InB₃N₄ [No. 215] by PET-OMat-S (machine-learned potential) (remark: without LO-TO splitting) → top optical phonon 952 cm-1
In₄AsPSb₂ [No. 8], +2.4% shear strain between [010] and [100] by PET-OMat-S (machine-learned potential) (remark: without LO-TO splitting) → top optical phonon 281 cm-1
AuAg₃La₂Si₄ [No. 21], at 1.5 GPa by PET-MAD-S 1.6 (machine-learned potential) (remark: without LO-TO splitting) → top optical phonon 407 cm-1
ScCsS₂ [No. 194], at 1.5 GPa by DFT-PBEsol (remark: without LO-TO splitting) → top optical phonon 366 cm-1
Ta₂O₅ [No. 59] by rVV10 (remark: doubtful; without LO-TO splitting) → top optical phonon 970 cm-1
Al₂Mg₂Se₃Te₂ [No. 164] by rVV10 (remark: without LO-TO splitting) → top optical phonon 436 cm-1
GaPd₈ [No. 139] by PET-OMat-S (machine-learned potential) (remark: without LO-TO splitting) → top optical phonon 197 cm-1
ZnNiNa₂O₄ [No. 10] by DFT-r2SCAN (remark: without LO-TO splitting) → top optical phonon 562 cm-1
Al₂B [No. 164] by DFT-r2SCAN (remark: without LO-TO splitting) → top optical phonon 1068 cm-1
WPtBaO₆ [No. 149] by DFT (LDA) (remark: without LO-TO splitting) → top optical phonon 757 cm-1
NiGe [No. 198] by DFT-HSE06 (remark: without LO-TO splitting) → top optical phonon 252 cm-1
β-SiC, +0.5% biaxial strain in the (111) plane by DFT-r2SCAN (remark: without LO-TO splitting) → top optical phonon 796 cm-1; vs observed: unstrained SiC (3C (zinc blende), F-43m): highest zone-centre phonon 797.5 cm⁻¹ (292 K, FTIR reflectance)
Cd2Zn2S3Se [Pm], on the lattice of Mg2Zn2S3Se by DFT-r2SCAN (remark: without LO-TO splitting) → top optical phonon 337 cm-1
SnHf₂N [No. 166], on the lattice of Ti2SnN by PET-MAD-S 1.6 (machine-learned potential) (remark: without LO-TO splitting) → top optical phonon 629 cm-1
Ge6SSe3Te2 [Pmm2] by DFT-PBEsol (remark: without LO-TO splitting) → top optical phonon 229 cm-1
Ga₂NP [No. 160], +1.5% biaxial strain in the (0001) plane by DFT-r2SCAN (remark: without LO-TO splitting) → top optical phonon 637 cm-1
Ag₂SrP [No. 119] by DFT-PBEsol (remark: without LO-TO splitting) → top optical phonon 313 cm-1
Ti₂Sr₂Ba₂Te₇Se [No. 1], at 2 GPa by DFT-PBEsol (remark: without LO-TO splitting) → top optical phonon 345 cm-1
SC16 GaAs [No. 205] by DFT-PBEsol (remark: without LO-TO splitting) → top optical phonon 248 cm-1; vs observed: GaAs (F-43m): highest zone-centre phonon 268.2 cm⁻¹ (far-infrared ellipsometry)
KICl₂ [No. 194] by DFT-PBEsol (remark: without LO-TO splitting) → top optical phonon 285 cm-1
Ga3N2As [P3m1], +2% biaxial strain in the (10-10) plane, other dimensions held by DFT-r2SCAN (remark: without LO-TO splitting) → top optical phonon 625 cm-1
Cd4Zn2Se5Te [P3m1], at 1.5 GPa by PET-OMat-S (machine-learned potential) (remark: without LO-TO splitting) → top optical phonon 215 cm-1
Ga4AsPSb2 [I-4], +1.5% uniaxial strain along [100], other dimensions held by PET-OMAD-S (machine-learned potential) (remark: without LO-TO splitting) → top optical phonon 330 cm-1
2H-AlAgO₂, +1.5% biaxial strain in the (11-20) plane, other dimensions held by r²SCAN+D3(BJ) (remark: without LO-TO splitting) → top optical phonon 790 cm-1; vs observed: unstrained AlAgO2 (3-layer polytype, R-3m): highest zone-centre phonon 711 cm⁻¹ (powder, Raman)